Simulation summary

With DFT (PBE), we obtain for Ta2CoNiSi2 (R3m) a density of states N(E) averaged over approximately E_F ± 0.2 eV of 0.506 states/eV per atom.

Calculations on Ga2SeS (P-6m2) with PET-OMat-S+D3(BJ) (machine-learned potential) (remark: without LO-TO splitting) yield a highest Γ-point phonon frequency of 338 1/cm. Experiment gives GaSe0.5S0.5 (alloy, layered hexagonal, P63/mmc) a highest zone-centre phonon of 340 cm⁻¹ (Raman spectroscopy).

With DFT (r2SCAN), we obtain for titanium dioxide (TiO2) (P6222) (remark: without LO-TO splitting) a highest Γ-point phonon frequency of 990 1/cm. As measured, TiO2 (rutile, P42/mnm) has a highest zone-centre phonon of 826 cm⁻¹ (single crystal, B2g mode).

With DFT (LDA), we obtain for Nb4Zn3Al6Si3 (Pmm2) (on the lattice of Nb4Zn3Ga6Si3) a density of states N(E) averaged over approximately E_F ± 0.4 eV of 0.278 states/eV per atom.

Calculations on titanium orthosilicate (TiSiO4) (F-43m) with GW (G0W0 from PBE) yield a calculated band-gap energy of 7.10 eV.

With DFT (PBEsol), we obtain for an atomically thin sheet of CdZnF4 (+2.4% uniaxial strain along the shortest lattice vector) an EA of 4.80 eV.

With HSE06@PBE, we obtain for BaPbHf2O6 (P4/mmm) (P = 5 GPa) a calculated lowest direct band-gap energy E_dir of 5.080 eV.

Calculations on Zn3PSb (Pmm2) (under biaxial strain of +1.2% in the (001) plane) with DFT (PBEsol) yield a cell parameter a of 3.998 Å, a unit-cell parameter b of 4.219 Å, a c-axis lattice parameter of 6.172 Å, a density ρ of 5.565 g/cm3, a mean nearest-neighbour (NN) spacing of 2.501 Å and a min. Sb–1NN distance of 2.656 Å.

Calculations on In4GaP2As3 (Imm2) (under biaxial strain of +1% in the (100) plane) with MACE-MPA-0 (machine-learned potential) yield an elastic strain energy of 1.838 meV atom⁻¹ and an avg. in-plane stress (+ = tension) of 1.071 GPa.

With PBE+D3(BJ), we obtain for rock-salt lutetium monosulfide a ΔE_f of -2.07 eV atom⁻¹. In experiments on LuS (Fm-3m), the formation enthalpy is -416.6 kJ/mol, or -2.159 eV/atom (powder, 298 K, Knudsen effusion mass spectrometry with Gibbs-Duhem integration).

With MACE-MPA-0 (machine-learned potential), we obtain for MnPd2Li (Fm-3m) a volume per atom of 14.4 Å3/atom.

Calculations on L12 Pt3Ni (Pm-3m) with DFT (PBE) (remark: doubtful) yield a net spin moment of 0.24 μB/atom.